Computed values

- rock-salt RbF in Fm$\bar{3}$m: revPBE+D3 high-frequency dielectric constant 2.03 [observed: electronic permittivity = 1.93 (square of refractive index)]
- Zn3In2S6 in P3m1: B3LYP a 3.948 Å, unit-cell parameter c 18.646 Å [observed: a = 3.87, c = 18.9 Å (diffraction)]
- MnPS$_{3}$ in C2/m: SCAN V/N 21.1 Å3/atom
- Ce2O3 in P-3m1: HSE a 3.863 Å, unit-cell parameter c 6.099 Å [observed: a = 3.9, c = 6.05 Å (D5_2 type)]
- hardystonite (ZnCa$_{2}$Si$_{2}$O$_{7}$): PBE+D3 V/N 12.8 Å3/atom [observed: volume = 12.80 Å³/atom (diffraction)]
- Ti5Si3 in P63/mcm: BEEF-vdW spin contribution to the Ti magnetic moment 0.00 μ_B
- MnCoNiLi$_{3}$O$_{6}$ in C2: r²SCAN+rVV10 (remark: the highest of several in any direction; with HSE06's ε∞) zone-centre longitudinal optic mode frequency 710 1/cm
- lorandite (TlAsS$_{2}$): B3LYP (remark: it relaxed far from the starting structure) a 6.573 Å, unit-cell edge length b 11.941 Å, unit-cell parameter c 14.344 Å, angle β between lattice vectors a and c 107.35 deg
- C15 V$_{2}$Hf: DFT-LDA V/N 15.1 Å3/atom [observed: volume = 16.54 Å³/atom (diffraction)]
- α-IrV: vdW-DF-cx ΔH$_{f}$ -0.54 eV atom⁻¹
- ε-FeSi in P2$_{1}$3: RPBE a 4.475 Å [observed: a = 4.483 Å (B20)]
- Ca$_{4}$GdO$_{10}$B$_{3}$ in Cm, geometry optimized at the r²SCAN-D4 level: HSE (remark: on the structure from r²SCAN+D4, of the electrons alone, at long wavelengths) optical refractive index 1.71, Δn 0.0359 [observed: size of the birefringence = 0.033 (single crystal, at 1064 nm)]